Simulation summary

We ran HSEsol on a 2D form of HfSSe and found that its calculated E_gap is 1.30 eV.

When unstrained BaZnCO3F2 (P63/m) is measured, a = 4.852, c = 9.854 Å (diffraction). When BaZnCO3F2 [P63/m, no. 176] (-3% biaxial strain in the (10-10) plane) is calculated with PBEsol, the lattice constant c is 9.480 Å, the calculated density is 5.220 g cm⁻³, the average nearest-neighbor distance is 1.736 Å, the shortest Zn–neighbor distance in the first coordination shell is 1.995 Å, the distance from Zn to its farthest first-shell neighbor is 2.027 Å and the strain component in the direction normal to (10-10) is 2.681 %.

We ran SevenNet-l3i5 (machine-learned potential) on NbSiC2 [R3m, no. 160] (+3.6% shear strain between [11-20] and [1-100]) and found that its energy relative to the unstrained structure is 4.551 meV atom⁻¹ and its shearing stress is 3.267 GPa.

We ran GFN1-xTB (tight binding) on Ga6AlP2As5 [R3m] (+2% uniaxial strain along [0001]) and found that its energy relative to the unstrained structure is 2.878 meV atom⁻¹ and its σ (uniaxial, tension positive) is 1.974 GPa.

We ran r²SCAN on Ti2PtNiSi4 [Pm] and found that its N(E) within ~0.2 eV of EF is 0.556 states/eV per atom.

When MgAl2O4 [Imma] (+1.2% biaxial strain in the (010) plane) is calculated with rigid-ion Morse (force field), the energy relative to the unstrained structure is 3.557 meV atom⁻¹ and the mean in-plane stress σ∥ (positive = tensile) is 5.153 GPa.

When BaMgSe2 [R-3m, no. 166] is calculated with HSE06@PBE, the calculated minimum direct band gap is 2.750 eV.

When SnZnTe2 [R-3m, no. 166] is calculated with PET-OMAD-S (machine-learned potential) (remark: without LO-TO splitting), the maximum zone-center phonon frequency (no LO-TO splitting) is 141 cm⁻¹.

Experiment gives Ce4Se3O4 (Amm2) an optical gap of 1.7 eV (powder, diffuse reflectance). We ran PBEsol on Ce4Se3O4 [Amm2, no. 38] and found that its calculated E_gap is 0.00 eV.

We ran PBEsol on Tl3AsS3 [R3m, no. 160] (remark: doubtful) and found that its low-frequency dielectric constant is 25.9.

We ran PBEsol on ordered Al2.5In0.5N2As [Cm, no. 8] (+2.4% uniaxial strain along [001]) and found that its calculated E_gap is 0.00 eV.

As measured, BiNbO4 (P-1) at ambient pressure has a band gap of 3.36 eV (powder, diffuse reflectance). When BiNbO4 [I-4m2, no. 119] (at 15 GPa) is calculated with PBE, the calculated minimum direct band gap is 1.755 eV.

We ran HSE06 on FePb2TaO6 [Fm-3m, no. 225] (-3% uniaxial strain along [001]) (remark: not the ground state) and found that its net magnetic moment μ is 0.50 μB per atom.

We ran PBE on Nb2Co3Ag [R-3m, no. 166] and found that its lattice parameter along the a axis is 4.855 Å, its lattice constant c is 12.59 Å, its calculated density is 9.119 g cm⁻³ and its average nearest-neighbor distance is 2.577 Å.

In the lab, TaSe2 (P63/mmc) shows a volume of 21.58 Å³/atom (diffraction). We ran PBE+D3(BJ) on TaSe2 [P63/mmc, no. 194] and found that its V/N is 20.8 Å3/atom.

When Fe7Pt8Pd [Cmmm, no. 65] is calculated with SevenNet-0 (machine-learned potential), the V/N is 14.0 Å3/atom.

Experimentally, unstrained PbTeO3 (C2/c) has a volume of 17.46 Å³/atom (295 K, diffraction). When PbTeO3 [P21/m] (+1% uniaxial strain along [010]) is calculated with PBEsol, the V/N is 17.1 Å3/atom.

We ran SevenNet-l3i5 (machine-learned potential) on ordered Sr0.5Ca0.5Hf0.5Ti0.5O3 [F-43m, no. 216] and found that its V/N is 13.0 Å3/atom.

We ran PBEsol on a sheet of SnSiS2Se2 (+3% biaxial strain in its plane) (remark: doubtful) and found that its electron affinity χ is 6.06 eV.

We ran BLYP on Li4Na2HgPb [P4/mmm, no. 123] and found that its elastic constant C33 is 40.17 GPa, its elastic constant C44 is 15.52 GPa, its ν_VRH is 0.312, its polycrystalline longitudinal sound velocity is 2.805 km s⁻¹, its transverse wave speed cT in a polycrystalline solid is 1.465 km s⁻¹ and its θD from elastic constants is 175.8 K.

When ordered In0.5Ga0.25Al0.25N [Pm, no. 6] is calculated with PBE, the V/N is 13.4 Å3/atom.

When SrFe2PbO6 [P4/mmm, no. 123] (at 4 GPa) is calculated with LDA, the lattice parameter along the a axis is 3.739 Å, the lattice constant c is 7.473 Å, the calculated density is 7.988 g cm⁻³, the average nearest-neighbor distance is 2.019 Å, the shortest Sr–neighbor distance in the first coordination shell is 2.627 Å and the distance from Sr to its farthest first-shell neighbor is 2.644 Å.

When a 2D form of FeSe (+2% uniaxial strain along a shortest lattice vector, other dimensions held) is calculated with LDA (remark: doubtful), the N(E) within ~0.2 eV of EF is 0.639 states/eV per atom, the energy relative to the unstrained structure is 2.482 meV atom⁻¹ and the uniaxial stress as force per unit width (positive for tension) is 1.160 N/m.

We ran WC on In2GeSiO7 [Cm, no. 8] and found that its calculated minimum direct band gap is 2.372 eV.